| Crystal | Symmetry | Case | Theory | Remark | Result | experiment |
|---|---|---|---|---|---|---|
| HfScZn4 | P63mc | - | r²SCAN | - | ΔH_f -0.29 eV per atom | - |
| MgPdAu6 | I4/mmm | - | EAM (force field) | - | V/N 17.0 Å^3/atom | - |
| Hf5In3 | Cmmm | - | r²SCAN | - | ΔH_f -0.18 eV per atom | - |
| Al3Sb2As | Cmcm | +2.4% strain along [001], no Poisson relaxation | GGA-PBEsol | - | density of electronic states g(E) within roughly 0.4 eV on either side of the Fermi level 0.383 states/eV per atom; total energy per atom referenced to zero strain 4.532 meV/atom; σ (uniaxial, tension positive) 2.690 GPa | - |
| Si4GeSn3 | P3m1 | -1.6% biaxial strain in the (0001) plane | PET-MAD-S 1.6 (machine-learned potential) | - | V/N 25.2 Å^3/atom | - |
| Ti2RuNi2Si5 | I4mm | I4mm ordering, 56% unlike pairs | HSE | doubtful: it includes the strain energy of another functional's geometry | energy relative to the P4/mmm ordering 15.88 meV/atom | - |
| LiIr2CuO6 | R3 | - | MACE-MPA-0 (machine-learned potential) | - | isotropic shear modulus μ (Hill approximation) 53.87 GPa; polycrystalline Young's modulus (Hill) 146.6 GPa; C11 287.8 GPa; C12 168.0 GPa; C13 152.2 GPa; C33 165.4 GPa | - |
| Co4Pt5Cu | P4/mmm | +2% biaxial strain parallel to (001) | HISS | - | density of electronic states g(E) within roughly 0.2 eV on either side of the Fermi level 0.319 states/eV per atom; spin polarization around the Fermi energy -34.76 %; highest spin magnetic moment among all atomic sites 2.462 μB | - |
| HfZrTi2Se8 | - | 2D sheet, -0.5% in-plane uniaxial strain perpendicular to the shortest lattice vector | GW (G0W0@r2SCAN) | - | calculated minimum direct band gap 0.926 eV | - |
| Ta6ZrRu | I4/mmm | in the unit cell of Ta6VRu | GGA-PBEsol | - | density of electronic states g(E) within roughly 0.2 eV on either side of the Fermi level 0.890 states/eV per atom | - |
| C4H4GaI3N2 | P-1 | -2.4% biaxial strain parallel to (010) | r2SCAN+D3(BJ) | doubtful | harmonic mean of the directional hole effective masses 1.858 mₑ | - |
| TiSe2 | P63/mmc | - | GFN1-xTB (tight binding) | doubtful: it relaxed to a cell whose proportions differ from the given one's by over 8% | V/N 19.4 Å^3/atom | TiSe2 (P-3m1): volume 21.60 Å³/atom (diffraction) |